Relaxed structures from a DFT study of Zr on As's site in As2Te3 (C2/m)

They can include metastable forms and reference structures, such as a clean host or a free molecule. Learned potentials proposed many of the starting structures, and made any amorphous part.

A periodic cell (As19Te30Zr, charge -1), relaxed in r2SCAN+rVV10 with forces of up to 0.19 eV/Å left:
50
Lattice="-0.8559 0 9.9521 7.3066 -10.0542 0.0239 7.3066 10.0542 0.0239" pbc="T T T"
Te 5.416 -2.001 0.312
Te 5.439 1.999 0.313
Te 5.382 -6.078 0.376
Te 5.413 6.082 0.37
Te 12.624 0.005 0.47
As 2.861 -2.088 1.268
As 2.897 2.119 1.295
As 10.077 -0.014 1.372
As 10.219 -4.097 1.485
As 10.21 4.096 1.536
Te 7.377 -4.051 2.639
Te 7.301 -0.008 2.587
Te 7.457 -7.998 2.722
Te 7.362 4.055 2.65
Te 7.447 8.03 2.732
Te 3.652 0.006 3.255
Te 3.631 -4.034 3.37
Te 10.774 1.993 3.446
Te 3.655 4.034 3.368
Te 10.783 -2.004 3.458
As 8.275 -2.006 4.136
As 1.201 0.012 4.123
As 8.264 1.997 4.134
As 8.455 -6.03 4.231
As 8.437 6.048 4.236
As 4.963 1.167 5.737
As 5.419 -6.086 5.806
As 5.501 6.119 5.821
As 5.044 -1.341 5.902
As 12.814 0.009 5.869
Te 10.271 -3.979 6.603
Te 2.535 -2.02 6.599
Te 10.293 -0.003 6.552
Te 2.583 2.028 6.596
Te 10.203 3.986 6.626
Te 6.313 -4.078 7.189
Te 6.346 4.077 7.168
Te 6.354 -8.053 7.395
Te 6.397 8.101 7.419
Te 6.652 0.02 7.682
Zr 3.794 -0.009 8.216
As 3.745 -4.169 8.535
As 3.806 4.165 8.504
As 10.89 -1.975 8.583
As 10.862 1.966 8.574
Te 8.42 -5.981 9.551
Te 8.365 -2.073 9.591
Te 1.188 0.018 9.618
Te 8.337 2.05 9.601
Te 8.394 5.985 9.575

A periodic cell (As19Te30Zr, charge -1, atomic moments summing to 1.2 μB), relaxed in r2SCAN+rVV10:
50
Lattice="-0.8559 0 9.9521 7.3066 -10.0542 0.0239 7.3066 10.0542 0.0239" pbc="T T T"
Te 5.44 -2.036 0.295
Te 5.46 2.004 0.259
Te 5.379 -6.049 0.395
Te 12.627 0.002 0.448
Te 5.391 6.08 0.38
As 2.888 -2.016 1.303
As 2.94 2.007 1.326
As 10.081 -0.019 1.367
As 10.198 -4.107 1.48
As 10.209 4.083 1.569
Te 7.329 -4.071 2.622
Te 7.303 0 2.577
Te 7.366 4.066 2.65
Te 7.469 -8.04 2.716
Te 7.492 8.07 2.785
Te 3.73 0.026 3.347
Te 3.662 -4.039 3.41
Te 10.747 -1.978 3.443
Te 10.774 1.989 3.449
Te 3.62 4.07 3.356
As 8.232 -2.002 4.115
As 8.259 2.006 4.125
As 8.409 -6.038 4.188
As 1.258 0.02 4.197
As 8.455 6.051 4.242
As 5.294 -6.009 5.758
As 5.447 6.07 5.792
As 12.835 0.021 5.861
As 5.114 1.467 5.878
As 5.119 -1.75 6.061
Te 2.537 -2.086 6.521
Te 10.31 0.018 6.514
Te 10.232 -3.973 6.578
Te 2.659 2.08 6.597
Te 10.112 3.981 6.637
Te 6.298 3.971 7.128
Te 6.218 -3.994 7.245
Te 6.34 -7.964 7.328
Te 6.363 8.066 7.398
Te 6.832 0.098 7.642
Zr 3.925 -0.078 8.09
As 10.862 -1.97 8.535
As 3.717 4.125 8.529
As 3.603 -4.172 8.606
As 10.833 1.964 8.571
Te 8.308 -2.006 9.527
Te 1.315 -0.007 9.534
Te 8.433 -6.015 9.578
Te 8.317 2.07 9.588
Te 8.357 6.003 9.655

A periodic cell (As39Te60Zr, charge -1), relaxed in r2SCAN+rVV10:
100
Lattice="-14.6132 0 -0.0479 -6.4507 10.0542 -9.9761 -6.4507 -10.0542 -9.9761" pbc="T T T"
Te -14.869 0.003 -19.643
As -17.387 0.005 -18.551
Te -12.701 -2.024 -17.163
Te -12.711 2.036 -17.151
Te -19.996 -0.009 -17.06
Te -23.835 -0.004 -16.795
Te -16.465 -1.999 -16.629
Te -16.482 1.994 -16.627
As -11.618 0.002 -15.681
As -11.621 -4.028 -15.645
As -18.886 -2.021 -15.578
As -18.907 2.015 -15.574
As -11.631 4.04 -15.645
As -15.119 -4.044 -14.391
As -15.019 -0.017 -14.367
As -15.125 4.009 -14.4
As -22.496 1.181 -14.243
As -22.42 -1.353 -14.094
Te -17.454 -0.01 -13.374
Te -17.561 4.012 -13.35
Te -10.246 -6.015 -13.34
Te -17.552 -4.019 -13.345
Te -10.273 -2.011 -13.335
Te -10.264 2.002 -13.337
Te -10.218 6.021 -13.341
Te -14.053 -6.05 -12.901
Te -21.315 -4.147 -12.874
Te -13.99 -2.037 -12.854
Te -13.996 2.021 -12.864
Te -21.299 4.135 -12.895
Te -14.063 6.023 -12.905
Te -20.862 0.047 -12.237
Zr -9.073 -0.003 -11.702
As -16.635 6.031 -11.452
As -9.394 -8.074 -11.429
As -16.65 -6.06 -11.435
As -9.17 -4.112 -11.413
As -16.629 -2.047 -11.4
As -16.639 2.004 -11.418
As -9.127 4.092 -11.44
As -9.385 8.042 -11.433
Te -19.206 -6.015 -10.372
Te -19.204 6.013 -10.374
Te -11.915 -8.038 -10.322
Te -11.846 -4.014 -10.323
Te -19.165 -2.078 -10.326
Te -11.731 0.002 -10.33
Te -19.176 2.061 -10.328
Te -11.842 4.021 -10.338
Te -11.91 8.023 -10.327
Te -15.703 -8.07 -9.706
Te -8.393 -6.08 -9.674
Te -15.651 -4.064 -9.668
Te -8.347 -2.045 -9.675
Te -15.682 -0.005 -9.682
Te -8.345 2.042 -9.681
Te -15.635 4.057 -9.687
Te -8.375 6.078 -9.681
Te -15.7 8.055 -9.727
As -18.262 -8.032 -8.665
As -10.9 2.065 -8.652
As -18.277 8.044 -8.716
As -10.946 -6.028 -8.592
As -18.155 -4.106 -8.561
As -10.903 -2.031 -8.635
As -18.215 -0.005 -8.635
As -10.929 6.036 -8.61
As -18.12 4.151 -8.546
Te -6.231 -4.035 -7.182
Te -6.249 0.012 -7.16
Te -6.214 4.043 -7.165
Te -13.535 -6.047 -7.114
Te -13.505 -2.001 -7.142
Te -13.504 2.025 -7.133
Te -13.52 6.052 -7.121
Te -17.327 -6.081 -6.679
Te -17.343 -2.014 -6.689
Te -17.329 2.013 -6.695
Te -17.319 6.089 -6.683
Te -9.997 -4.052 -6.638
Te -9.952 -0.001 -6.603
Te -9.98 4.046 -6.642
As -5.171 -2.003 -5.664
As -12.441 -4.011 -5.632
As -12.409 0.01 -5.642
As -5.146 2.024 -5.646
As -12.423 4.03 -5.629
As -8.732 -2.009 -4.475
As -8.731 1.997 -4.469
As -15.908 -4.026 -4.407
As -16.01 -0.002 -4.437
As -15.936 4.017 -4.405
Te -11.142 -2.022 -3.401
Te -3.859 -0.001 -3.378
Te -11.141 2.019 -3.394
Te -7.64 -0.007 -2.95
Te -14.928 -1.967 -2.939
Te -14.94 1.969 -2.935
As -10.204 -0.009 -1.483
Te -12.778 0.002 -0.425

A periodic cell (As19Te30Zr, atomic moments summing to 0.6 μB), relaxed in r2SCAN+rVV10:
50
Lattice="-0.8559 0 9.9521 7.3066 -10.0542 0.0239 7.3066 10.0542 0.0239" pbc="T T T"
Te 5.419 -2.046 0.302
Te 5.462 2.054 0.316
Te 5.356 -6.082 0.374
Te 12.622 0.004 0.427
Te 5.389 6.081 0.38
As 2.877 -1.983 1.326
As 10.079 -0.017 1.35
As 2.929 2.03 1.351
As 10.21 -4.124 1.51
As 10.203 4.11 1.574
Te 7.285 -0.001 2.527
Te 7.33 -4.081 2.6
Te 7.471 -8.059 2.741
Te 7.337 4.076 2.651
Te 7.48 8.074 2.78
Te 3.632 -4.059 3.384
Te 10.74 -1.991 3.434
Te 3.739 0.014 3.365
Te 10.74 1.949 3.404
Te 3.614 4.064 3.379
As 8.219 -2.004 4.078
As 8.223 1.978 4.104
As 8.398 -6.036 4.204
As 1.254 0.02 4.201
As 8.421 6.045 4.236
As 5.277 -6.008 5.726
As 5.47 6.047 5.803
As 12.841 0.004 5.85
As 5.228 -1.696 6.025
As 5.119 1.574 5.967
Te 10.309 -0.01 6.483
Te 10.257 -3.976 6.564
Te 2.668 -2.052 6.568
Te 2.633 2.103 6.587
Te 10.103 3.973 6.602
Te 6.253 -3.994 7.194
Te 6.297 3.941 7.196
Te 6.323 -7.968 7.316
Te 6.414 8.051 7.391
Te 6.839 -0.012 7.76
Zr 3.933 0.015 8.155
As 10.871 -1.963 8.521
As 10.832 1.954 8.504
As 3.687 4.157 8.548
As 3.613 -4.145 8.602
Te 8.316 -2.07 9.498
Te 8.287 2.023 9.528
Te 8.423 -6.021 9.605
Te 1.302 0.02 9.557
Te 8.378 6.024 9.649
